With DFT (PBEsol), we obtain for vanadium nickel silicide (VNi2Si) (P21/m) (at p = 5 GPa) a cell volume per atom of 11.1 Å^3/atom. With r2SCAN+D3(BJ), we obtain for C12H12Br2Cl2AuN2 (P-1) (+1.2% axial strain in the [100] direction) a cell volume per atom of 12.4 Å^3/atom. With SevenNet-l3i5 (machine-learned potential), we obtain for TaNbCN (P-1) a cell volume per atom of 11.2 Å^3/atom. Calculations on ZrGeO4 (I41/amd) with DFT (PBEsol) yield a cell volume per atom of 11.7 Å^3/atom. Measurements on ZrGeO4 (I41/a) find a volume of 10.41 Å³/atom (diffraction). Calculations on Ti4RuAu (P4/mmm) with DFT (r2SCAN) yield a cell volume per atom of 16.1 Å^3/atom. With optB88-vdW, we obtain for MgPd2Ag intermetallic (P4/mmm) a cell volume per atom of 16.3 Å^3/atom. Calculations on Pd2CuIn intermetallic (P4/mmm) (biaxial ε∥ = +1%, (110) plane) with PET-OMat-S (machine-learned potential) yield a cell volume per atom of 15.9 Å^3/atom. Calculations on hafnium zirconium molybdenum silicide (HfZr3Mo2Si4) (Amm2) (biaxial ε∥ = -2%, (001) plane) with PET-OMAD-S (machine-learned potential) yield a cell volume per atom of 16.2 Å^3/atom.